Benchmark for C8H8N4O2 (P-1)

Volume. Calculations give 8.68 Å³/atom with r²SCAN+rVV10. Experiment gives 9.27 Å³/atom (295 K, diffraction).